Calculated properties

DFT-PBEsol gives Ta2NbGe6 (C222) (+2% biaxial strain in the (010) plane) a unit cell dimension a of 5.035 angstrom, a cell length b of 8.473 angstrom, a c-axis length of 6.888 angstrom, a theoretical density of 10.06 g/cm³, a mean distance to the closest neighbouring atom of 2.700 angstrom and a shortest Ta–neighbor distance in the first coordination shell of 2.710 angstrom.
GW (G0W0@PBE) gives ZrGeO4 (P-4m2) (constrained to the ZrTiO4 lattice) a computed electronic band gap of 1.56 eV.
DFT-PBE predicts that Rb3TiF7 (P4/mbm) has a unit cell dimension a of 8.297 angstrom, a c-axis length of 6.044 angstrom, a theoretical density of 3.490 g/cm³, a mean distance to the closest neighbouring atom of 2.265 angstrom, a shortest Rb–neighbor distance in the first coordination shell of 2.827 angstrom and a longest center-to-vertex distance in the Rb coordination polyhedron of 3.113 angstrom. In experiments on Rb3TiF7 (P4/mbm), a = 8.202, c = 5.979 Å (K3SiF7 type). In experiments on Rb3TiF7 (phase not stated), the density is 3.63 g/cm³.
GW (G0W0@PBE) predicts that PbTiO3 (Pm-3m) (constrained to the PbSnO3 lattice) has a computed lowest direct bandgap of 2.844 eV.
PBE+D3(BJ) gives BiInTa2Se8 (P2) (under 1 GPa pressure) a unit cell dimension a of 5.765 angstrom, a cell length b of 7.818 angstrom, a c-axis length of 6.418 angstrom, a theoretical density of 7.564 g/cm³, a mean distance to the closest neighbouring atom of 2.614 angstrom and a shortest Bi–neighbor distance in the first coordination shell of 2.831 angstrom.
DFT (r2SCAN) predicts that Sr3InMnO6 (C2/c) has a largest local spin magnetic moment μ_spin of 3.700 μB.
DFT-PBEsol predicts that zinc-blende InBi (+2% (110) biaxial strain) has a volume of 38.4 Å^3/atom. In the lab, unstrained InBi (P4/nmm) shows a volume of 29.88 Å³/atom (diffraction).
LDA (VWN) predicts that orthorhombic GeSe has a computed lowest direct bandgap of 0.828 eV. Experiment gives GeSe (Pnma) a smallest direct gap of 1.15 eV (single crystal, room-temperature absorption).
PBE+D3(BJ) predicts that Janus SnSSe (P3m1) (remark: without LO-TO splitting) has a highest optical phonon frequency at Γ of 307 cm⁻¹.
DFT-PBEsol predicts that ScGaAl2N4 (Pm) has an average Sc-site bond length (4 nearest neighbors) of 2.054 angstrom.
revTPSS gives TaSbO5 (I4mm) a CBM effective mass of 0.95 m0.
HSE06@PBE gives an isolated sheet of HfZrSe4 a computed lowest direct bandgap of 1.397 eV.
r2SCAN+rVV10 predicts that SnGeO2 (P4/nmm) (+1.6% (001) biaxial strain) has a strain energy E_s of 4.988 meV atom⁻¹ and an average in-plane stress (σ_xx + σ_yy)/2 (tensile > 0) of 3.453 GPa.
DFT-PBE gives Sn2SSe (Pmm2) (+2% (001) biaxial strain) a volume of 27.5 Å^3/atom.
DFT-PBEsol predicts that GeZrCSn (Pmm2) has a theoretical density of 5.963 g/cm³, a mean distance to the closest neighbouring atom of 2.284 angstrom, a unit cell dimension a of 3.388 angstrom, a cell length b of 3.591 angstrom, a c-axis length of 6.743 angstrom and an average Zr-site bond length (2 nearest neighbors) of 2.141 angstrom.
DFT-PBE gives In2AlSb3 (P3m1) (uniaxial [11-20] strain of -1%) a strain energy E_s of 0.465 meV atom⁻¹ and a uniaxial stress (+ tensile, − compressive) of -0.508 GPa.